Computed values

CrCoNi2B4 (space group Pm, monoclinic) by SevenNet-l3i5 (machine-learned potential) → lowest zone-center optical phonon frequency (negative if imaginary) 133.3 1/cm
NdOCl (space group P4/nmm), +1.5% uniaxial strain along [100] by GGA-PBEsol → cell parameter along the c axis 6.651 Å, mass per unit volume 6.159 g/cc, average nearest-neighbor distance 2.541 Å, shortest Cl–neighbor distance in the first coordination shell 3.042 Å, d_max from Cl to its first coordination shell 4.016 Å, average lateral strain -0.452 %; vs measured: unstrained NdOCl (P4/nmm): a = 4.014, c = 6.756 Å (powder X-ray diffraction)
ScLiF4 (space group R-3m) by PW91 (remark: doubtful: it includes the strain energy of another functional's geometry) → formation enthalpy -3.54 eV/atom
InCuOTe (space group Pmm2, orthorhombic) by PET-OMAD-S (machine-learned potential) → volume per atom 20.3 Å3/atom
WMoS2Se2 (space group Cm, monoclinic), -1.5% equibiaxial strain in (100) by PBE+D3(BJ) (remark: doubtful) → electron effective mass 0.52 m0
InNaO (space group P4/mmm), -0.5% biaxial strain in the (001) plane by GGA-PBEsol → a-axis lattice constant 3.330 Å, cell parameter along the c axis 4.451 Å, mass per unit volume 5.175 g/cc, average nearest-neighbor distance 2.268 Å, shortest In–neighbor distance in the first coordination shell 2.225 Å, d_max from In to its first coordination shell 2.225 Å
InGa3TeSe3 (space group P3m1, trigonal), at 1.5 GPa by MACE-MPA-0+D3(BJ) (machine-learned potential) → lowest zone-center optical phonon frequency (negative if imaginary) 21.35 1/cm
trigonal Te, at 1.5 GPa by PBE+D3 → volume per atom 32.1 Å3/atom; vs measured: Te (P3121) at ambient pressure: volume = 33.94 Å³/atom (diffraction)
Mg2TiSiO6 (space group R3, rhombohedral), +0.8% equibiaxial strain in (10-10) by LDA → harmonic average of the effective mass of holes over crystal directions 1.557 m0
Cu2HgSnO4 (space group I-42m, tetragonal) by SevenNet-0 (machine-learned potential) → lowest zone-center optical phonon frequency (negative if imaginary) -53.82 1/cm
InAlP2 (space group R3m, rhombohedral), -2.4% uniaxial strain parallel to [11-20] by r²SCAN → harmonic average of the effective mass of holes over crystal directions 0.299 m0, E_strain 4.762 meV/atom, σ_uniaxial (tensile > 0) -2.779 GPa
Cd2MnSeTe2 (space group Imm2, orthorhombic) by GGA-PBEsol (remark: doubtful: the gap is so narrow that the bands may be inverted) → harmonic average of the effective mass of holes over crystal directions 0.106 m0
rutile FeF2 (space group P42/mnm, tetragonal) by GGA-PBE (remark: not the ground state; without LO-TO splitting) → highest Γ-point phonon frequency 423 1/cm; vs measured: highest zone-centre phonon = 494 cm⁻¹ (Raman)
MgZnO2 (space group P3m1), +2% biaxial strain in the (0001) plane, other dimensions held by PBE+D3 → E_strain 7.496 meV/atom, half-trace of the in-plane stress tensor (compression negative) 5.364 GPa
WGePbO6 (space group P2, monoclinic) by LAK (remark: doubtful: it includes the strain energy of another functional's geometry) → formation enthalpy -1.89 eV/atom
InAl3N3As (space group P3m1) by PET-MAD-S 1.6 (machine-learned potential) → volume per atom 14.1 Å3/atom